Simulation summary

* rutile SnO2 in P42/mnm: CHGNet 0.3.0 (machine-learned potential) volume 12.6 Å³ per atom [experiment: volume 11.92 Å³/atom (diffraction)]
* rhombohedral Lu2Te3 (lutetium sesquitelluride) in R-3c: r²SCAN volume 33.9 Å³ per atom
* orthorhombic Ag3In3Sn2 in Pmm2, 2 GPa: PET-OMAD-S (machine-learned potential) volume 21.6 Å³ per atom
* hexagonal ordered Hg0.5Zn0.5Se in P63mc: PET-MAD-S 1.6 (machine-learned potential) G_VRH 19.40 GPa, Hill-averaged Young's modulus 51.77 GPa, C11 74.95 GPa, C12 39.69 GPa, C13 35.99 GPa, C33 98.03 GPa
* CaRu2ZrO6 in R32, at 10 GPa: GGA-PBE net spin moment 0.13 μB/atom
* orthorhombic TaVN2 in Imm2: GGA-PBE length of lattice vector a 2.875 angstrom, length of lattice vector b 5.551 angstrom, lattice constant c 4.940 angstrom, D_calc 10.95 g/cm^3, mean nearest-neighbour distance 2.140 angstrom
* tetragonal scheelite bismuth orthovanadate, uniaxially strained by -0.75% along [110]: GGA-PBEsol volume 12.6 Å³ per atom [experiment: unstrained BiVO4 (Pbcn): volume 13.46 Å³/atom (diffraction)]
* ZrSiS in P4/nmm: LDA (remark: without LO-TO splitting) highest Γ-point phonon frequency 370 cm^-1 [experiment: highest zone-centre phonon 347 cm⁻¹ (tetragonal PbFCl-type, single crystal, 300 K, Raman spectroscopy)]
* TaAl in P-6m2: LDA (VWN) electronic density of states near the Fermi level (within about 0.2 eV) 0.512 states/eV per atom, Fermi velocity averaged over the Fermi surface 5.715 10⁵ m/s
* rhombohedral In2B5P7 in R3m: GGA-PBE electronic density of states near the Fermi level (within about 0.4 eV) 0.223 states/eV per atom
* orthorhombic SiTeO4 in Cmmm: MACE-MPA-0+D3(BJ) (machine-learned potential) volume 11.0 Å³ per atom
* HfNbS4, sheet, +2.4% uniaxial strain along a shortest lattice vector, other dimensions held: GGA-PBEsol mean nearest-neighbour distance 2.483 angstrom, out-of-plane distance between the outermost atoms 2.979 angstrom, smallest first-neighbour distance of sulfur 2.467 angstrom, longest S–neighbour distance in the first coordination sphere 2.523 angstrom
* cubic B4SbP3 in P-43m: GGA-PBE volume 13.2 Å³ per atom
* cubic MgCu2 in Fd-3m, 5 GPa: LDA electronic density of states near the Fermi level (within about 0.2 eV) 0.405 states/eV per atom
* orthorhombic Sc3AlGaN5 in Imm2, biaxially strained by +2.25% in the (010) plane: r²SCAN lowest optical phonon frequency at Γ (imaginary shown as negative) 99.51 cm^-1, mean high-frequency relative permittivity 8.080, direction-averaged n(0) 2.842
* orthorhombic HfSiO4 (hafnium orthosilicate) in Cmmm, biaxially strained by +2.4% in the (100) plane: GGA-PBE mean high-frequency relative permittivity 4.336, direction-averaged n(0) 2.082 [experiment: unstrained HfSiO4 (phase not stated): electronic permittivity 3.8]